First-principles data

Formula  Space group  System  Functional  Result  experiment
Bi6NbO12  R-3, #148  (14-50) surface plane  r2SCAN meta-GGA  surface energy σ 0.3 J m⁻²  -
CuHg2AlTe4  Pmn21, #31  -  Boltzmann equation in r²SCAN+rVV10  wave-like tunneling fraction of the lattice thermal conductivity at 300 K from the Boltzmann transport equation with r2SCAN 8.00 %; highest-to-lowest directional ratio of lattice thermal conductivity κl at 300 K obtained by solving the BTE with r2SCAN force constants 1.66; lattice thermal conductivity along the least conductive direction at 300 K (BTE, r2SCAN) 0.83 W m⁻¹ K⁻¹; mean relative phonon linewidth at 300 K (BTE, r2SCAN) 4.40 %; direction-averaged lattice thermal conductivity κL at 300 K from dispersion-corrected r2SCAN 1.07 W m⁻¹ K⁻¹  -
BaTiOF4  Pbcm, #57  -  HSE06 hybrid DFT  formation energy -3.8 eV per atom  -
hafnium(IV) sulfide (HfS2)  P-3m1, #164  carriers: holes  PBEsol, with the gap widened to HSE06's  electronic dielectric constant with a scissor shift to the HSE06 band gap 7.1; static relative permittivity εr with the bandgap opened to match HSE06 38.1  -
Mg2SnSe4  Pnma  -  r²SCAN+rVV10  r2SCAN-BTE κl ∥ a at 300 K 1.46 W m⁻¹ K⁻¹; component of the lattice thermal conductivity tensor along b at 300 K (DFT-r2SCAN, BTE) 2.27 W m⁻¹ K⁻¹; κph ∥ c (300 K, BTE, r2SCAN) 2.78 W m⁻¹ K⁻¹; Λ at κ_cum/κL = 0.5 (r2SCAN phonon BTE, 300 K) 37.3 nm; isotopically pure average lattice thermal conductivity at 300 K (r2SCAN, BTE) 2.20 W m⁻¹ K⁻¹; four-phonon scattering fraction for heat-carrying modes at 300 K from the Boltzmann transport equation with r2SCAN 6.3 %  -
CuGePS  R3m, #160  temperature: 600, bands: hse06  Boltzmann transport at a constant relaxation time (r²SCAN's bands fitted to HSE06's, with spin-orbit coupling)  undoped Seebeck coefficient at 600 K -208 μV/K  -
Mg3Ga2S6  R3, #146  -  r²SCAN+rVV10  average volume per atom 23 Å³ per atom  -
PbTi3N2  P63/mmc, #194  (0001) surface plane  r2SCAN meta-GGA  surface energy σ 0.8 J m⁻²  -
Mn6SbO12  R-3, #148  -  r2SCAN meta-GGA  average volume per atom 10 Å³ per atom  -
SrAg2Au4  I4/mmm, #139  -  r2SCAN meta-GGA  average volume per atom 20 Å³ per atom  -
rock-salt scandium monosulphide  -  compare: structure  DFT-LDA  V_LDA 16.56 Å³ per atom; energy of formation ΔEf (DFT-LDA) -2.104 eV per atom  volume 17.23 Å³/atom (diffraction), formation enthalpy -413 kJ/mol (powder, 298 K, mass-loss Knudsen effusion)
Sc3P2Te  P63/mmc, #194  -  r²SCAN, for the best-conducting or the mean polarisation  photon energy for an interband contribution of 1 to the imaginary permittivity (light polarized along the best-conducting direction or polarization-averaged) 0.69 eV  -
Ba3(AsO4)2  R-3m  -  the Bethe-Salpeter equation for an X-ray absorption spectrum (on r²SCAN's bands)  BSE absorption cross-section at the first O K-edge peak 2.26 Mb  -
Rb2Au4Cd5  Fmmm, #69  (111) surface plane  r2SCAN meta-GGA  surface energy σ 0.4 J m⁻²  -
NaTe2IO8  C2/c, #15  -  r2SCAN meta-GGA  mass per unit volume 5.45 g cm⁻³; cohesive energy per atom 3.38 eV per atom  -
Mg4MnSe5  I-4, #82  -  r²SCAN+rVV10  calculated Eg 2.8 eV  -